Computed values

r2SCAN predicts that CaV2O5 (Pmmn) has a largest local spin magnetic moment μ_spin of 0.768 μ_B.
PBEsol predicts that A-gadolinium sesquioxide (-3.6% biaxial strain in the (10-10) plane) has a largest local spin magnetic moment μ_spin of 6.838 μ_B, a strain energy of 16.82 meV per atom and a mean biaxial stress (tension positive) of -5.516 GPa.
N12-SX gives NiSnF6 (#148) a largest local spin magnetic moment μ_spin of 1.811 μ_B.
TASK predicts that Li3RhO4 (Cmmm) (-1% biaxial strain in the (010) plane) has a largest local spin magnetic moment μ_spin of 1.064 μ_B.
MGGAC gives GdGa3O6 (#146) (-2.4% uniaxial strain along [0001]) a largest local spin magnetic moment μ_spin of 6.795 μ_B.
PBEsol+U predicts that MgVO3 (#63) (+1.6% biaxial strain in the (100) plane, other dimensions held) has a largest local spin magnetic moment μ_spin of 1.045 μ_B.
mBJ predicts that MgNiO2 (Pmmm) (-4.5% uniaxial strain along [001]) has a largest local spin magnetic moment μ_spin of 1.714 μ_B.
BEEF-vdW predicts that ZnMoF6 (R-3) has a largest local spin magnetic moment μ_spin of 1.718 μ_B.
WC predicts that Sr2MnMgO2Se2 (Cm) has a largest local spin magnetic moment μ_spin of 4.205 μ_B.
HSEsol gives MgCdMn4Te6 (#156) (on the lattice of MgCdZn4Te6) a largest local spin magnetic moment μ_spin of 4.520 μ_B.
BLYP predicts that NaCoF6 (R-3) has a largest local spin magnetic moment μ_spin of 1.312 μ_B.
TPSSh predicts that CoV2O6 (C2/m) has a largest local spin magnetic moment μ_spin of 2.568 μ_B. Experimentally, CoV2O6 (C2/m) has an ordered moment of 4.77 μB (for Co, including a large orbital part, at 4 K, by neutron diffraction, on a powder).
LDA predicts that iron(IV) fluoride (#65) (+0.75% uniaxial strain along [100]) (remark: not the ground state) has a largest local spin magnetic moment μ_spin of 3.085 μ_B.
PBEsol+SOC gives Na2CrOCl5 (#8) a largest local spin magnetic moment μ_spin of 1.055 μ_B and a largest magnitude of the atomic orbital moment μL of 0.014 μ_B.
rev-vdW-DF2+U gives Ni2CuAgC8N8 (#38) a largest local spin magnetic moment μ_spin of 0.696 μ_B.
PBEsol+SOC gives CaReF6 (#148) (+2% biaxial strain in the (11-20) plane) a largest local spin magnetic moment μ_spin of 2.359 μ_B and a largest magnitude of the atomic orbital moment μL of 0.157 μ_B.